First-principles data

monoclinic yttrium sesquioxide [#12] | DFT (r2SCAN) | volume: 13.8 Å^3/atom; vs measured: Y2O3 (Ia-3): volume 14.87 Å³/atom (diffraction)
wurtzite zinc monoselenide [#186], uniaxially strained by +1.5% along [11-20] | SOGGA11 | volume: 24.3 Å^3/atom; vs measured: unstrained ZnSe (P63mc): volume 22.39 Å³/atom (diffraction)
hexagonal NaNbO2 [#187] | MACE-MPA-0 (machine-learned potential) | volume: 11.7 Å^3/atom; vs measured: NaNbO2 (P63/mmc): volume 11.01 Å³/atom (diffraction)
monoclinic AuGe4P2 [#12] | SG4 | volume: 19.0 Å^3/atom
ScAuHg [P4/mmm] | DFT (PBEsol) | volume: 19.2 Å^3/atom
orthorhombic Br3Ca2Cl4Cs4I [#38] | PET-MAD-S 1.6 (machine-learned potential) | volume: 38.7 Å^3/atom
urea (CH4N2O) | MACE-MPA-0+D3(BJ) (machine-learned potential) | volume: 9.4 Å^3/atom; vs measured: volume 9.09 Å³/atom (60 K, diffraction)
WIrNi2Ge2 [P4mm] | HISS | volume: 13.0 Å^3/atom
monoclinic GaIn3S3Te [#6] | DFT (PBEsol) | volume: 24.4 Å^3/atom
monoclinic bismuth diselenide (BiSe2) [#12] | rev-vdW-DF2 | volume: 27.7 Å^3/atom
infinite-layer CuO2Sr, (100) plane strained biaxially by -2.4% | MACE-MPA-0 (machine-learned potential) | volume: 13.2 Å^3/atom
tetragonal CrHfPd6 [#123] | r2SCAN-L | volume: 15.6 Å^3/atom
orthorhombic magnesium orthogermanate (Mg2GeO4) [#74] | DFT (r2SCAN) | volume: 10.2 Å^3/atom; vs measured: Mg2GeO4 (Fd-3m): volume 10.01 Å³/atom (diffraction)
C6H12O2 [P-1] | PET-OMAD-S+D3(BJ) (machine-learned potential) | volume: 8.1 Å^3/atom; vs measured: volume 8.85 Å³/atom (150 K, diffraction)
monoclinic BiCdP [#5] | DFT (LDA) | volume: 26.1 Å^3/atom
triclinic Ag2Al2S2SeTe [#1], P1 ordered phase, 67% dissimilar pairs | DFT (r2SCAN) | volume: 24.1 Å^3/atom